Simulation summary

Sr4MnSn3O12 (space group Im-3m)
functional: r2SCAN+U
largest local spin moment inside an integration sphere: 2.65 μ_B

Fe2HfSn (space group Fm-3m)
functional: r2SCAN
largest local spin moment inside an integration sphere: 2.17 μ_B

NiWO4 (space group P21/c)
functional: r2SCAN+U
largest local spin moment inside an integration sphere: 1.69 μ_B
altermagnetic stabilisation energy, min E_other − min EAM: -11 meV per magnetic atom
lab value: NiWO4 (P2/c): ordered moment = 2.25 μB (for Ni, by neutron diffraction, on a single crystal)

NiRuSb4 (space group P2/m)
functional: r2SCAN
largest local spin moment inside an integration sphere: 0.41 μ_B

tavorite-type Fe(SO4)(OH) (space group C2/c)
functional: r2SCAN+U
largest local spin moment inside an integration sphere: 4.03 μ_B
altermagnetic stabilisation energy, min E_other − min EAM: -1.9 meV per magnetic atom
lab value: Fe(SO4)(OH) (Pnma): ordered moment = 4.55 μB (for Fe, 4.2 K, neutron powder diffraction)

Mg14MnVO16 (space group P4/mmm)
functional: r2SCAN+U
largest local spin moment inside an integration sphere: 4.15 μ_B

LaPuO2I2 (space group P4mm)
functional: r2SCAN+rVV10
largest local spin moment inside an integration sphere: 4.36 μ_B

Gd3ZnAlS7 (space group P63)
functional: r2SCAN
largest local spin moment inside an integration sphere: 6.98 μ_B
avg. spin splitting (VBM − 1 eV to VBM): 0.009 eV
average spin splitting in the lowest 1 eV of unoccupied states: 0.005 eV
altermagnetic stabilisation energy, min E_other − min EAM: 0.0 meV per magnetic atom